orthorhombic CuS₂ (copper disulfide) (space group No. 58)
functional: HISS
theoretical band gap: 0.0 eV
experiment: CuS2 (pyrite, Pa-3): band gap 0 eV (a metal, no gap)

Ca2Sn3O8 (space group C2/m), at 15 GPa
functional: SCAN+rVV10
theoretical band gap: 3.7 eV

double perovskite strontium magnesium molybdate (space group No. 87)
functional: DFT-HSE06
theoretical band gap: 3.6 eV
experiment: band gap 2.7 eV (powder, diffuse reflectance)

tetragonal KCaBN₂ (space group No. 119)
functional: N12
theoretical band gap: 1.8 eV

orthorhombic-I zirconium dioxide
functional: N12
theoretical band gap: 3.7 eV
experiment: ZrO2 (phase not stated): band gap 5.8 eV

tetragonal Hf₄RhZn (space group No. 123), +3% (001) biaxial strain, out-of-plane dimension fixed
functional: optB86b-vdW
theoretical band gap: 0.0 eV

Gd3ScO (space group Pm-3m)
functional: LDA+U
remark: not the ground state
theoretical band gap: 0.0 eV

wulfenite (lead(II) molybdate), external pressure of 9 GPa
functional: DFT (LDA)
theoretical band gap: 2.1 eV

hexagonal RbScO₂ (space group No. 194), +1% axial strain in the [11̄00] direction
functional: CAM-B3LYP
theoretical band gap: 8.2 eV

monoclinic InGaAlAs₃ (space group No. 8)
functional: SCAN
theoretical band gap: 0.9 eV

trigonal MgHg₂Zn₃Te₆ (space group No. 156), -2.4% axial strain in the [0001] direction
functional: DFT-HSE06
theoretical band gap: 1.2 eV

trigonal SrSn₂Te₃ (space group No. 164), lattice fixed to that of CaSn₂Te₃
functional: DFT-r2SCAN
theoretical band gap: 0.8 eV

monoclinic NaCd₂GaSe₃S (space group No. 8)
functional: DFT-r2SCAN
theoretical band gap: 1.7 eV

orthorhombic ordered In₀.₂₅Ga₀.₇₅Sb₀.₇₅As₀.₂₅ (space group No. 25)
functional: DFT-HSE06
theoretical band gap: 0.2 eV

monoclinic CoNi₃Cu₂ (space group No. 10)
functional: DFT-PBEsol
theoretical band gap: 0.0 eV

monoclinic ordered Sc₀.₂₅Ga₀.₂₅Al₀.₅N (space group No. 6), -1% (100) biaxial strain
functional: mBJ
theoretical band gap: 4.3 eV

1T-hafnium disulphide (space group No. 164), external pressure of 8 GPa
functional: evGW0@PBEsol
theoretical band gap: 1.2 eV
experiment: HfS2 (P-3m1) at ambient pressure: band gap 1.96 eV (indirect)

monoclinic Ca₃In₃S₃ICl₂ (space group No. 8)
functional: evGW0@r²SCAN
theoretical band gap: 3.4 eV

B2PSb (space group R3m)
functional: GW (G0W0 from HSE06)
theoretical band gap: 1.0 eV

tetragonal ordered Mg₀.₅Hg₀.₅Se (space group No. 115), +1.2% (001) biaxial strain
functional: DFT-PBEsol
theoretical band gap: 0.6 eV

Ti3Zn2CuGa6 (space group C2/m)
functional: r²SCAN+D3(BJ)-ATM
theoretical band gap: 0.0 eV

α-silver gallium oxide (space group No. 166), -2% (0001) biaxial strain
functional: DD-r²SCANH
theoretical band gap: 2.3 eV
experiment: unstrained AgGaO2 (3-layer polytype, R-3m): band gap 2.5 eV (powder, diffuse reflectance)

monoclinic La₃NOSe₂ (space group No. 12)
functional: DD-RSH-CAM
theoretical band gap: 3.0 eV

MgZnCd2Te4 (space group Cm), +3% biaxial strain in the (010) plane, other dimensions held
functional: DFT-PBEsol
theoretical band gap: 0.8 eV